Cd$_3$HgSSe$_2$Te [Cm, No. 8] by rVV10 (remark: doubtful: it includes the strain energy of another functional's geometry) -> energy of formation -0.43 eV/atom
Zn$_2$TiO$_4$ [Imma, No. 74] by BLYP -> energy of formation -2.26 eV/atom; vs lab value: Zn2TiO4 (Fd-3m): formation enthalpy = -2.4426 eV/atom (298 K)
CdZn$_6$O$_7$ [R3m, No. 160] by WC (remark: doubtful: it includes the strain energy of another functional's geometry) -> energy of formation -1.46 eV/atom
Ti$_2$Si$_3$C$_5$ [P3m1, No. 156] by LDA (remark: doubtful: it includes the strain energy of another functional's geometry) -> energy of formation -0.11 eV/atom
HfZrAsP [R3m, No. 160] by r2SCAN -> energy of formation -1.40 eV/atom
Cd$_2$Ga$_2$S$_5$ [P-3m1, No. 164] by r2SCAN+D3(BJ) -> energy of formation -0.84 eV/atom
Mo$_4$ZnInC$_2$ [P-6m2, No. 187] by r2SCAN+rVV10 -> energy of formation -0.04 eV/atom
GaScInN3 [P2/m] by r2SCAN -> energy of formation -0.68 eV/atom
ZrZnGe$_2$ [P4/nmm, No. 129] by r2SCAN -> energy of formation -0.47 eV/atom
SnPbBe$_2$SeTe$_3$ [Pm, No. 6] by r2SCAN -> energy of formation -0.35 eV/atom
PtAg$_4$Sn [C2/m, No. 12] by WC (remark: doubtful: it includes the strain energy of another functional's geometry) -> energy of formation -0.06 eV/atom
ZrGe$_2$C$_3$ [Imm2, No. 44] by r2SCAN -> energy of formation 0.25 eV/atom
Fe$_2$Bi$_2$O$_7$ [C2/m, No. 12] by rev-vdW-DF2 (remark: doubtful: it includes the strain energy of another functional's geometry) -> energy of formation -1.15 eV/atom
defect stannite ZnGa$_2$Se$_4$ [I-42m, No. 121] by PET-MAD-S 1.6 (machine-learned potential) -> energy of formation -0.77 eV/atom
Sn$_3$Pt$_2$S$_8$Se$_2$ [P3m1, No. 156] by LDA (remark: doubtful: it relaxed to a cell whose proportions differ from the given one's by over 8%) -> energy of formation -0.52 eV/atom
LaGeAl$_3$ [I4mm, No. 107] by r2SCAN -> energy of formation -0.43 eV/atom
LiGeP [R3m, No. 160] by r2SCAN+rVV10 -> energy of formation -0.37 eV/atom
TlAlPAs [P3m1, No. 156] by r2SCAN+rVV10+SOC (remark: doubtful: it includes the strain energy of another functional's geometry) -> energy of formation -0.21 eV/atom
YGa$_4$AlN$_6$ [P3m1, No. 156] by WC -> energy of formation -0.75 eV/atom
TaTi3CN [Imm2] by r2SCAN+SOC -> energy of formation -1.03 eV/atom
BeZnPbSiAs4 [I-4] by PBEsol -> energy of formation -0.05 eV/atom
NiAu$_2$In [P4/mmm, No. 123] by LDA (remark: doubtful: it includes the strain energy of another functional's geometry) -> energy of formation -0.01 eV/atom
TaRu$_3$In$_2$ [P4/mmm, No. 123] by LDA -> energy of formation -0.20 eV/atom
Y$_3$TaO$_7$ [C222$_1$, No. 20] by PBEsol -> energy of formation -3.49 eV/atom
CGe2Pb5 [I-42m] by r2SCAN -> energy of formation 0.55 eV/atom
Be3ZnS3Se [R3m] by LDA -> energy of formation -0.97 eV/atom
In3Al3As3N2Sb [Cm] by r2SCAN -> energy of formation -0.35 eV/atom
RbICl$_2$ [R-3m, No. 166] by PBEsol -> energy of formation -1.21 eV/atom; vs lab value: RbICl2 (Pnma): formation enthalpy = -491.3 kJ/mol (powder, reaction calorimetry with aqueous silver nitrate)
Cd$_3$SnS$_2$Se$_2$ [Cmmm, No. 65] by r2SCAN -> energy of formation -0.60 eV/atom
Cu2MgSnSSe3 [Cm] by r2SCAN -> energy of formation -0.65 eV/atom
AlGaP$_2$O$_8$ [Cm, No. 8] by PBEsol -> energy of formation -2.13 eV/atom
LaGaGe [P6/mmm, No. 191] by mBEEF (remark: doubtful: it includes the strain energy of another functional's geometry) -> energy of formation -0.77 eV/atom